When diplatinum silicide [Fm-3m, no. 225] is calculated with DFT-PBE, the lowest ω_opt(Γ) (< 0 if imaginary) is 154.1 cm^-1.

When wurtzite gallium antimonide (uniaxially strained by -0.5% along [11-20]) is calculated with SevenNet-0 (machine-learned potential), the lowest ω_opt(Γ) (< 0 if imaginary) is 46.79 cm^-1.

When NiTiF6 [Fm-3m] is calculated with PET-OMat-S (machine-learned potential), the lowest ω_opt(Γ) (< 0 if imaginary) is -37.03 cm^-1.

When dinickel silicide [Fm-3m, no. 225] is calculated with DFT (LDA), the lowest ω_opt(Γ) (< 0 if imaginary) is 254.5 cm^-1.

We ran PET-OMat-S (machine-learned potential) on B5N3As2 [Imm2] and found that its lowest ω_opt(Γ) (< 0 if imaginary) is 184.8 cm^-1.

When SrSn2Sb2 [P-3m1] is calculated with SevenNet-l3i5 (machine-learned potential), the lowest ω_opt(Γ) (< 0 if imaginary) is 47.21 cm^-1.

When MgCr4O8 [F-43m, no. 216] is calculated with MACE-MPA-0 (machine-learned potential), the lowest ω_opt(Γ) (< 0 if imaginary) is 117.2 cm^-1.

We ran EAM (force field) on Fe4Co3Pd [Cmmm] and found that its lowest ω_opt(Γ) (< 0 if imaginary) is 120.1 cm^-1.

When silicon carbide [P3m1, no. 156] (shear strain of +3.38% between the [0001] and [1-100] directions) is calculated with DFT-PBEsol, the lowest ω_opt(Γ) (< 0 if imaginary) is 159.3 cm^-1, the average electronic part of the relative permittivity is 7.177 and the polarization-averaged long-wavelength refractive index is 2.679. When unstrained SiC (phase not stated) is measured, the electronic permittivity is 6.7 (table mostly at 300 K) and the refractive index is 2.67 (at 589 nm).

We ran PBE+D3(BJ) on CsHgSb [P63/mmc, no. 194] and found that its lowest ω_opt(Γ) (< 0 if imaginary) is 22.41 cm^-1.

We ran SevenNet-l3i5 (machine-learned potential) on HfZrTi2N4 [C2/m, no. 12] and found that its lowest ω_opt(Γ) (< 0 if imaginary) is 120.5 cm^-1.

We ran r2SCAN+D3(BJ) on demicheleite-(Br) (bismuth sulfobromide) [Pnma, no. 62] and found that its lowest ω_opt(Γ) (< 0 if imaginary) is 26.94 cm^-1.

When MoSSe [P-6m2, no. 187] is calculated with MACE-MPA-0+D3(BJ) (machine-learned potential), the lowest ω_opt(Γ) (< 0 if imaginary) is 20.83 cm^-1.

When InBN2 [P-6m2, no. 187] is calculated with rVV10, the lowest ω_opt(Γ) (< 0 if imaginary) is -277.0 cm^-1.

When anatase-type zirconium dioxide (uniaxially strained by -1.5% along [001]) is calculated with DFT-PBEsol, the lowest ω_opt(Γ) (< 0 if imaginary) is 132.2 cm^-1, the average electronic part of the relative permittivity is 4.484, the polarization-averaged long-wavelength refractive index is 2.118 and the signed birefringence (nε − nω) is -0.047. Experimentally, unstrained ZrO2 (phase not stated) has a refractive index of 2.2 (average index) and a size of the birefringence of 0.07. Experimentally, unstrained ZrO2 (tetragonal, P42/nmc) has an electronic permittivity of 4.9 (average over directions).

When Ga2AlP3 [P3m1, no. 156] is calculated with DFT (LDA), the lowest ω_opt(Γ) (< 0 if imaginary) is 72.15 cm^-1.

We ran PET-OMat-S (machine-learned potential) on Co5Ag6Al [P3m1] and found that its lowest ω_opt(Γ) (< 0 if imaginary) is 19.72 cm^-1.

When Na6SbBi [P-6m2, no. 187] is calculated with PET-MAD-S 1.6 (machine-learned potential), the lowest ω_opt(Γ) (< 0 if imaginary) is 35.17 cm^-1.

We ran DFT-PBE on γ-molybdenum monocarbide [P-6m2, no. 187] (uniaxially strained by +0.5% along [0001]) and found that its lowest ω_opt(Γ) (< 0 if imaginary) is 506.0 cm^-1.

We ran DFT (r2SCAN) on WMo2 [P-3m1, no. 164] (ε_biax = +3.6% in the (0001) plane, all other strains zero) and found that its lowest ω_opt(Γ) (< 0 if imaginary) is 161.8 cm^-1.

We ran DFT (r2SCAN) on R8 silicon [R-3, no. 148] (uniaxially strained by +1% along [0001]) and found that its lowest ω_opt(Γ) (< 0 if imaginary) is 152.1 cm^-1.

We ran DFT-PBE on HfSnSi2O8 [I-4m2, no. 119] and found that its lowest ω_opt(Γ) (< 0 if imaginary) is 141.9 cm^-1 and its average electronic part of the relative permittivity is 3.982.

When Ba2SnTiO6 [P4/mmm] (+4.5% biaxial strain in the (001) plane) is calculated with rigid-ion Morse (force field), the lowest ω_opt(Γ) (< 0 if imaginary) is 85.55 cm^-1.

We ran DFT-PBEsol on B1 cesium chloride (uniaxially strained by -1% along [110]) and found that its lowest ω_opt(Γ) (< 0 if imaginary) is 96.98 cm^-1 and its average electronic part of the relative permittivity is 2.509. As measured, unstrained CsCl (Pm-3m) has an electronic permittivity of 2.6.

We ran DFT-PBEsol on Ba2FeNbO6 [Fm-3m] and found that its lowest ω_opt(Γ) (< 0 if imaginary) is 120.3 cm^-1.

We ran r2SCAN+rVV10 on WMoS2Te2 [P-6m2, no. 187] (shear strain of +0.75% between the [11-20] and [0001] directions) and found that its lowest ω_opt(Γ) (< 0 if imaginary) is 24.16 cm^-1.

When Ge4S5Se3 [Cm, no. 8] is calculated with SevenNet-0 (machine-learned potential), the lowest ω_opt(Γ) (< 0 if imaginary) is 53.21 cm^-1.

When Tl2DyCuCl6 [Fm-3m, no. 225] is calculated with SevenNet-l3i5 (machine-learned potential), the lowest ω_opt(Γ) (< 0 if imaginary) is -52.22 cm^-1.

When H4MgZnO4 [C2/m, no. 12] is calculated with PBE+D3(BJ), the lowest ω_opt(Γ) (< 0 if imaginary) is 146.1 cm^-1, the average electronic part of the relative permittivity is 3.000 and the polarization-averaged long-wavelength refractive index is 1.732.

When aluminum niobate [Cmmm, no. 65] (+1.6% (010) biaxial strain) is calculated with DFT-PBE, the lowest ω_opt(Γ) (< 0 if imaginary) is -95.36 cm^-1, the average electronic part of the relative permittivity is 5.209 and the polarization-averaged long-wavelength refractive index is 2.282.

We ran PET-OMat-S (machine-learned potential) on Mo4AlSe8 [F-43m, no. 216] and found that its lowest ω_opt(Γ) (< 0 if imaginary) is 87.38 cm^-1.

When KCuCl2 [P4/mmm, no. 123] (in the AgCuCl2 lattice) is calculated with DFT-PBE, the lowest ω_opt(Γ) (< 0 if imaginary) is -125.1 cm^-1.